First-principles data

Q: What does r²SCAN+rVV10 give for Cs2CeO3 (cesium cerium oxide) (Cmc2_1)?
A: The volume is 23 Å³ per atom.

Task: estimate the r2SCAN result for NiCoSe4 (nickel cobalt selenide) (P2/m).
Answer: volume 18 Å³ per atom

Q: What does r²SCAN+rVV10 give for Bi2S5 (bismuth sulfide) (C2)?
A: The volume is 27 Å³ per atom.

Task: estimate the r²SCAN+rVV10 result for Cu2Hg2SnSe5 (copper mercury tin selenide) (C222_1).
Answer: volume 25 Å³ per atom

Q: What does r²SCAN+rVV10 give for Nb9VO25 (niobium vanadium oxide) (P-1)?
A: The volume is 12 Å³ per atom.

Q: What does r²SCAN+rVV10 give for AgSnTe2 (Pmmn)?
A: The volume is 27 Å³ per atom.

Q: What does r2SCAN give for FeCuC (iron copper carbide) (P3m1)?
A: The volume is 11 Å³ per atom.

Task: estimate the r²SCAN+rVV10 result for Ga2MgSiAs4 (I-4).
Answer: volume 23 Å³ per atom

Task: estimate the r²SCAN+rVV10 result for Al2TeS4 (P-1).
Answer: volume 24 Å³ per atom

Task: estimate the r²SCAN+D4 result for Nb2VSe8S (P21/m).
Answer: volume 21 Å³ per atom

Task: estimate the r2SCAN result for NaAg(NO3)F (P212121).
Answer: volume 13 Å³ per atom

Task: estimate the r2SCAN result for Sr2Al2O5 (strontium aluminum oxide) (Pca2_1).
Answer: volume 14 Å³ per atom

Q: What does r2SCAN give for V2NiCu intermetallic (Pm)?
A: The volume is 12 Å³ per atom.

Q: What does r²SCAN+rVV10 give for YAl3S6 (yttrium aluminum sulfide) (P-31m)?
A: The volume is 22 Å³ per atom.

Q: What does r²SCAN+rVV10 give for BaHgSnTe4 (barium mercury tin telluride) (I222)?
A: The volume is 37 Å³ per atom.

Task: estimate the r2SCAN result for MgS (magnesium sulfide) (P4_2/mnm).
Answer: volume 24 Å³ per atom
Experiment gives MgS (Fm-3m) a volume of 17.61 Å³/atom (diffraction).